Calculated properties

DFT (LDA) run on ZrTaC2 (P4/mmm, tetragonal) finished: atomic volume = 11.5 Å^3/atom
DFT (PBEsol) run on zinc-blende BeTe finished: atomic volume = 22.0 Å^3/atom
DFT (r2SCAN) run on AlCu3 (P-6m2, hexagonal) finished: atomic volume = 12.3 Å^3/atom
revTPSS run on ordered CdS0.5Se0.5 (P-4m2, tetragonal) finished: atomic volume = 27.4 Å^3/atom
MACE-MPA-0 (machine-learned potential) run on TiSiC2 (R3m, rhombohedral) finished: atomic volume = 11.8 Å^3/atom
PET-OMAD-S (machine-learned potential) run on ordered AlP0.25As0.75 (I-42m, tetragonal) finished: atomic volume = 22.2 Å^3/atom
GFN1-xTB (tight binding) run on GeSi3 (Fmm2), +2% uniaxial strain along [100] finished: atomic volume = 23.9 Å^3/atom
rSCAN run on LaN2 (Fm-3m, cubic) finished: atomic volume = 16.5 Å^3/atom
GFN1-xTB (tight binding) run on BN (Fmm2, orthorhombic), +1.5% biaxial strain in the (010) plane finished: atomic volume = 9.5 Å^3/atom [lab value: unstrained BN (F-43m): volume = 5.91 Å³/atom (diffraction)]
PET-MAD-S 1.6 (machine-learned potential) run on zinc-blende GaSb, +1% biaxial strain in the (001) plane finished: atomic volume = 29.2 Å^3/atom
DFT (PBE) run on B3 ZnO finished: atomic volume = 12.3 Å^3/atom [lab value: ZnO (P63mc): volume = 11.90 Å³/atom (293 K, diffraction)]
DFT (PBE) run on cubic BaF2 (Fm-3m, cubic), +3% uniaxial strain along [110] finished: atomic volume = 20.1 Å^3/atom [lab value: unstrained BaF2 (Fm-3m): volume = 19.86 Å³/atom (diffraction)]
DFT (PBE) run on face-centered cubic Al finished: atomic volume = 16.5 Å^3/atom [lab value: volume = 16.60 Å³/atom (diffraction)]
PET-OMat-S+D3(BJ) (machine-learned potential) run on BAl2P2As (I-4m2, tetragonal) finished: atomic volume = 17.8 Å^3/atom
DFT (r2SCAN) run on B2 CoAl finished: atomic volume = 11.3 Å^3/atom
DFT (r2SCAN) run on bcc Nb finished: atomic volume = 18.0 Å^3/atom [lab value: volume = 18.07 Å³/atom (diffraction)]
MACE-MPA-0 (machine-learned potential) run on cubic Laves phase SrRh2 finished: atomic volume = 19.6 Å^3/atom
MACE-MPA-0 (machine-learned potential) run on Zr2TaHfN4 (P-6m2, hexagonal) finished: atomic volume = 11.6 Å^3/atom
PET-OMAD-S (machine-learned potential) run on PdAuSn (I4/mmm, tetragonal) finished: atomic volume = 18.4 Å^3/atom
DFT (LDA) run on TiAgIrAl (F-43m, cubic) finished: atomic volume = 14.6 Å^3/atom
DFT (PBEsol) run on Na2HgO2 (I4/mmm, tetragonal) finished: atomic volume = 15.4 Å^3/atom [lab value: volume = 15.58 Å³/atom (diffraction)]
DFT (LDA) run on 3C-SiC, -2.4% biaxial strain in the (001) plane finished: atomic volume = 9.8 Å^3/atom [lab value: unstrained SiC (F-43m): volume = 10.35 Å³/atom (diffraction)]
DFT (PBEsol) run on Pd (Fm-3m, cubic), +2.4% uniaxial strain along [001] finished: atomic volume = 14.6 Å^3/atom [lab value: unstrained Pd (Fm-3m): volume = 14.71 Å³/atom (diffraction)]
DFT (PBEsol) run on L12 LaPd3 finished: atomic volume = 17.9 Å^3/atom [lab value: volume = 18.89 Å³/atom (diffraction)]